Calculated properties

- HfTiO4 in P21/m, +2.4% biaxial strain in the (010) plane: DFT-PBE cell volume per atom 12.3 Å³ per atom
- ordered Ta$_{0.5}$Nb$_{1.5}$VN$_3$ in P3m1, +1.5% equibiaxial strain in (0001): DFT-r2SCAN length of lattice vector a 2.935 Å, unit cell dimension c 16.72 Å, calculated density 8.595 g/cc, mean nearest-neighbor separation 2.184 Å, shortest Ta–neighbor distance in the first coordination shell 2.217 Å, longest center-to-vertex distance in the Ta coordination polyhedron 2.220 Å
- CrOCl, ultrathin sheet, under an in-plane biaxial strain of +1.6%: LDA (VWN) maximum spin magnetic moment on a single atom 2.608 μB
- half-Heusler ZrCoBi: DFT-r2SCAN length of lattice vector a 6.185 Å, calculated density 10.08 g/cc, mean nearest-neighbor separation 2.678 Å, shortest Bi–neighbor distance in the first coordination shell 2.678 Å, longest center-to-vertex distance in the Bi coordination polyhedron 2.678 Å [experiment: a = 6.174 Å (polycrystal, X-ray diffraction)]
- ordered In$_{0.5}$Ga$_{1.5}$O$_3$ in R3: PBE0@PBE calculated band gap 4.51 eV [experiment: In0.5Ga1.5O3 (alloy): band gap = 4.55 eV (film)]
- AgLiMnS$_2$ in I-4m2: DFT (LDA) (remark: not the ground state) density of electronic states g(E) within roughly 0.2 eV on either side of the Fermi level 0.466 states/eV per atom, spin polarisation in the vicinity of the Fermi level 10.48 %, maximum spin magnetic moment on a single atom 3.596 μB
- ordered Ga$_2$Se$_{0.5}$Te$_{2.5}$ in C2/m, lattice fixed to that of Sb$_4$SeTe$_5$: rev-vdW-DF2 density of electronic states g(E) within roughly 0.2 eV on either side of the Fermi level 0.585 states/eV per atom
- B3 AlP, +1% equibiaxial strain in (001): PET-OMat-S (machine-learned potential) cell volume per atom 21.1 Å³ per atom
- ordered In$_{0.25}$Al$_{0.75}$P$_{0.75}$As$_{0.25}$ in Pmm2: DFT-PBE length of lattice vector a 4.006 Å, b-axis lattice constant 4.007 Å, unit cell dimension c 11.36 Å, calculated density 3.312 g/cc, mean nearest-neighbor separation 2.428 Å
- NaLaSeTe in R3m: DFT-PBE calculated band gap 1.73 eV
- Cd$_6$TeS$_3$Se$_2$ in Cm, +1% equibiaxial strain in (001), other strain components zero: DFT-PBE CBM effective mass 0.07 m0
- ordered Ba$_{0.5}$Sr$_{0.5}$Zr$_{0.5}$Ti$_{0.5}$O$_3$ in Pmm2, +3% equibiaxial strain in (001): DFT-r2SCAN (remark: doubtful) CBM effective mass 1.62 m0
- zinc-blende Sn$_{0.5}$Ge$_{0.5}$: DFT-PBE bulk elastic modulus 46 GPa
- MnC2O6 in #14, under biaxial strain of -2.4% in the (001) plane: PBE+D3(BJ) cell volume per atom 13.6 Å³ per atom [experiment: unstrained MnC2O6 (C2/c): volume = 14.68 Å³/atom (diffraction)]
- 2H-SiC in P6$_3$mc: PBE+D3(BJ) ⟨ε$_∞$⟩ 7.075 [experiment: electronic permittivity = 6.84 (2H, along c)]
- VCo$_3$ in I4/mmm: MACE-MPA-0 (machine-learned potential) bulk elastic modulus 221 GPa